Computed values

r2SCAN gives LaAl3C3 (P63mc) a formation energy of -0.27 eV/atom. r2SCAN gives Hf3Hg2C2 (R-3m) a formation energy of -0.75 eV/atom. r2SCAN gives KTaN2 (Pbca) a formation energy of -1.12 eV/atom. r2SCAN predicts that CoNi2Ga3Ge (R-3m) has a formation energy of -0.25 eV/atom. HSE06 predicts that BaZnO2 (P3121) has a formation energy of -2.11 eV/atom. r2SCAN predicts that LaCrO3 (Pnma) has a formation energy of -3.19 eV/atom. Experimentally, it has a formation enthalpy of -1536 kJ/mol (298.15 K, from solid-state cell emf measured at 875-1175 K). r2SCAN gives Ba3Ru2O7 (I4/mmm) a formation energy of -2.19 eV/atom. r2SCAN gives Y2BiScO6 (R-3) a formation energy of -3.15 eV/atom. r2SCAN gives Cu7Ge (P-6m2) a formation energy of 0.00 eV/atom. r2SCAN predicts that Ti6NiPd (P4mm) has a formation energy of -0.24 eV/atom. r2SCAN predicts that Li2MgGe (Fm-3m) has a formation energy of -0.30 eV/atom. r2SCAN predicts that MgMn6Ge6 (Cmmm) has a formation energy of -0.13 eV/atom. r2SCAN+U predicts that Cu3Ge2Ta2O12 (Pn-3) has a formation energy of -2.02 eV/atom. r2SCAN+rVV10 gives KZnAs (P63/mmc) a formation energy of -0.59 eV/atom. r2SCAN predicts that Sc6Ti20WC26 (R-3m) has a formation energy of -0.83 eV/atom. r2SCAN gives rock-salt PbTe (Fm-3m) a formation energy of -0.50 eV/atom. In the lab, it shows a formation enthalpy of -73.2 kJ/mol (B1, 298 K). r2SCAN predicts that Mn2Co2Ni2SnGe (P-4m2) has a formation energy of -0.24 eV/atom. r2SCAN+rVV10 predicts that Be4AlC2N (P3m1) has a formation energy of -0.57 eV/atom. r2SCAN gives Bi3NbO7 (C2221) a formation energy of -1.83 eV/atom. r2SCAN predicts that Ba2HgO3 (Imm2) has a formation energy of -2.02 eV/atom. r2SCAN+U+rVV10 predicts that TlFe(CO3)(TeO3) (P1) has a formation energy of -1.32 eV/atom. r2SCAN gives PaBO4 (I41/amd) a formation energy of -3.29 eV/atom. r2SCAN gives Bi14SnTcAs8S12 (P3m1) a formation energy of -0.18 eV/atom. r2SCAN gives ScZr3C3Br2 (P2/m) a formation energy of -1.28 eV/atom. r2SCAN+D4 gives Li2TiN2 (P-3m1) a formation energy of -1.28 eV/atom. r2SCAN predicts that WC (P63/mmc) has a formation energy of 0.06 eV/atom. In experiments on WC (simple hexagonal metal sublattice, P-6m2), the formation enthalpy is -41 kJ/mol (298 K). r2SCAN+rVV10 gives ZnBe2S3 (Imm2) a formation energy of -1.13 eV/atom. r2SCAN gives rhombohedral AlF3 a formation energy of -3.89 eV/atom. Measurements on AlF3 (R-3c) find a formation enthalpy of -1504 kJ/mol, or -3.897 eV/atom (298 K). r2SCAN+rVV10 gives Li4Al4AsSe6Br (F-43m) a formation energy of -1.22 eV/atom. r2SCAN+U gives olivine-type CaMnGeO4 a formation energy of -2.46 eV/atom. r2SCAN gives CuHg2 (Immm) a formation energy of 0.19 eV/atom. r2SCAN+U gives Co2VF6 (P42/mnm) a formation energy of -2.58 eV/atom.